[PET-OMat-S (machine-learned potential)] cubic AlFeBi2O6 (space group Fm-3m): lowest ω_opt(Γ) (< 0 if imaginary) = -257.3 1/cm
[HSE06@PBE] famatinite-type Ga0.75Al0.25As, +2% uniaxial strain along [100]: calculated VBM–CBM gap = 1.37 eV; vs observed: Ga0.75Al0.25As (alloy, F-43m): band gap 1.81 eV (film, 300 K, direct, reflectivity)
[GW (G0W0@PBE)] anatase-type ZrO2, +2% biaxial strain in the (001) plane, other dimensions held: calculated direct gap E_g,dir = 5.654 eV; vs observed: unstrained ZrO2 (monoclinic, P21/c): smallest direct gap 5.3 eV (electron energy loss spectroscopy)
[CHGNet 0.3.0 (machine-learned potential)] tetragonal ordered Mo0.5W0.5O3 (space group P4mm), +2.4% biaxial strain in the (110) plane: V/N = 15.1 Å³/atom
[SevenNet-0 (machine-learned potential)] SnSTe, sheet, +0.5% biaxial strain in its plane: strain energy per atom = -0.299 meV atom⁻¹, mean in-plane stress (σ_xx + σ_yy)/2 (negative in compression) = 0.435 N/m
[PBEsol] MnCu2Br6, ultrathin sheet: electron affinity = 5.65 eV
[PBE] PbTiO3 (space group Amm2), -3% biaxial strain in the (100) plane: longest Pb–neighbour distance in the first coordination sphere = 2.639 Å, lattice strain Δd/d_0 of the (100) planes = 2.333 %
[PET-OMat-S (machine-learned potential)] trigonal PbAs2O6 (space group P-31m): lowest ω_opt(Γ) (< 0 if imaginary) = 78.75 1/cm
[PBEsol] Ca2HfSnO6 (space group P4/mmm): lowest ω_opt(Γ) (< 0 if imaginary) = -145.6 1/cm, average ε_∞ = 4.289
[r²SCAN0] tetragonal GaSc4YN6 (space group P4mm): calculated direct gap E_g,dir = 1.982 eV
[PBE] hexagonal Laves phase Mg2Ca: V/N = 28.2 Å³/atom; vs observed: volume 28.74 Å³/atom (293 K, diffraction)
[PBEsol+D3] Ga3AlN4 (space group P3m1), +1.6% uniaxial strain along [0001], other dimensions held: CBM effective mass = 0.19 mₑ